First-principles data

We ran DFT-r2SCAN on HfSi₂ (hafnium disilicide) (space group Fddd) and found that its E_f is -0.5 eV/atom.
We ran DFT-r2SCAN on Sc₃YO₆ (space group P2₁/m) and found that its modulus of elasticity in shear is 91 GPa and its Young's modulus E is 235 GPa.
When Ga₈Cu₇NaO₁₆ (space group P1) is calculated with DFT-r2SCAN, the net spin moment is 0.0 μB per atom.
We ran r2SCAN+rVV10 on a Ga₂SbSe(001) slab (space group P4/mmm) and found that its WF is 5.5 eV.
When V₃NbO₈ (space group Cm) is calculated with r2SCAN+U, the average volume per atom is 12 A^3/atom.
When α-dicobalt silicide is calculated with DFT-PBEsol (remark: the magnetic order is undecided), the net spin moment is 0.1 μB per atom.
In the lab, CuHf4Si4 (C2/m) shows a volume of 16.43 Å³/atom (296 K, diffraction). We ran r2SCAN+rVV10 on CuHf₄Si₄ (space group C2/m) and found that its average volume per atom is 16 A^3/atom.
We ran DFT-r2SCAN on Ru₄₈W₁₅Ti (space group Fmm2) and found that its net spin moment is 0.0 μB per atom.
We ran r2SCAN+DMFT at 300 K with U = 5.8 eV and a fixed double counting, paramagnetic on Ruddlesden–Popper V₃Sr₄O₁₀ (u: 5.8, double counting: fixed, kelvin: 300) and found that its paramagnetic DMFT band gap is 0.0 eV, its largest dynamically screened local magnetic moment along a single axis in the paramagnetic phase (DMFT) is 0.37 μ_B and its largest DMFT instantaneous local moment m_inst along the spin quantisation axis is 1.60 μ_B.
When the Niᵢ defect in sinoite (disilicon dinitride oxide) is calculated with the study of a defect (r2SCAN, against HSE06's band edges), the defect formation energy (DFE) with EF at the center of the band gap, under defect-favoring growth conditions is 3.26 eV and the energy to form the interstitial from its elemental reservoir at a mid-gap Fermi level is 3.25 eV.
We ran DFT-r2SCAN on a dilute Au dopant in ordered Hf₀.₅Ti₀.₅N (space group R3̄m) and found that its Au solution energy E_sol is 4.41 eV, its solution enthalpy ΔH_sol of Au at the solid solubility limit is 4.43 eV and its ΔV_rel(Au) is 3.2 Å^3.
When W₂AuTmO₈ (space group Pmmn) (treated as non-magnetic) is calculated with DFT-HSE06, the average volume per atom is 18 A^3/atom.
We ran r2SCAN, with faces that a learned potential relaxed and DFT didn't on AlPtHf (space group P6̄2c) and found that its E_form of a 5 nm particle from MLFF-relaxed slabs not re-relaxed in DFT is -0.812 eV/atom.
We ran DFT-r2SCAN on an ordered Hf₀.₇₅Ti₀.₂₅V₂(001) slab (space group Cm) and found that its surface energy is 2.1 J/m2.
When TlLiHPO₃ (space group C2) (scheme: MBD-FI, parts: layers) is calculated with HSE06 without dispersion (on r2SCAN+rVV10's structures), the exfoliation energy per unit area from dispersion-uncorrected HSE06 is -1.4 meV Å⁻².
When a Zn₃Ba₂Si(111) slab (space group Fmmm) is calculated with DFT-r2SCAN (remark: on (111), nearest to Si and Zn), the r2SCAN final-state (FS) energy of NH₃ split into neighbouring adsorbates is -0.80 eV.
When a MoTi₄Te₄(210) slab (space group I4/m) is calculated with DFT-PBEsol, the surface energy is 0.6 J/m2.
We ran DFT-r2SCAN on Co₅Si₂B (space group I4/mcm) and found that its E_f is -0.3 eV/atom.
When a gamma-iron(111) slab is calculated with DFT-r2SCAN, the DFT-r2SCAN adsorption energy of atomic hydrogen is -0.79 eV.
We ran DFT-HSE06 on Zr(HPO₃)₂ (zirconium phosphite) (space group P3̄m1) (wavelength: 589) and found that its HSE06 refractive index at 589 nm is 1.68 and its optical birefringence at a wavelength of 589 nm based on the HSE06 electronic structure is 0.066.
When yavapaiite-type SrGeP₂O₈ (space group C2/m) is calculated with DFT-HSE06, the calculated direct band gap is 6.69 eV.
When Ti₃Te₄ (space group C2/m) is calculated with DFT-r2SCAN, the largest local moment is 0.89 μ_B, the μ0M is 0.06 T and the modulus of the electron spin polarization P(EF) is 25 %.
When an InHg₂CuS₄(110) slab (space group I4̄) is calculated with DFT-r2SCAN, the surface energy is 0.4 J/m2.
We ran the study of doping limits (r2SCAN, against HSE06's band edges) on BiInTe (space group Pnma) and found that its n-type Fermi-level pinning position below the conduction band edge is -0.12 eV and its p-type pinning level E_pin − E_VBM is -0.13 eV.
When BiAgCa (space group P6₃/mmc) is calculated with DFT-r2SCAN, the calculated density is 7.23 g/cm^3, the ΔE vs. competing phases is 40 meV/atom, the cohesive energy (E_coh) is 3.02 eV/atom and the DOS at EF is 0.03 per eV per atom.
We ran DFT-r2SCAN on V₂O₅As (space group C2/m) and found that its net spin moment is 0.3 μB per atom.
When Pd₃Mg (space group Imm2) is calculated with DFT-r2SCAN, the E_f is -0.4 eV/atom.
When ZnY₂BaO₅ (space group Pnma) is calculated with DFT-HSE06, the calculated direct band gap is 4.71 eV.
We ran DFT-r2SCAN on Hf2NiAl3 (space group R-3m) and found that its bulk modulus B0 is 140 GPa.
We ran RPBE on a Co₄ZrSc₅(001) slab (space group P4/mmm) and found that its oxygen adsorption energy calculated with the RPBE functional is -3.10 eV, its carbon adsorption energy calculated with the RPBE functional is -0.27 eV and its RPBE adsorption energy difference E_ads(C) − E_ads(O) is 2.825 eV.
When the (121) facet of ZnAl₂Se₄ (zinc aluminum selenide) (space group I4̄) is calculated with DFT-r2SCAN, the surface energy is 0.6 J/m2.
In the lab, CuFeO2 (R-3m) shows a formation enthalpy of -512.9 kJ/mol (298 K, Kubaschewski's thermochemical tables). When delafossite cuprous ferrite is calculated with r2SCAN+U, the E_f is -1.3 eV/atom.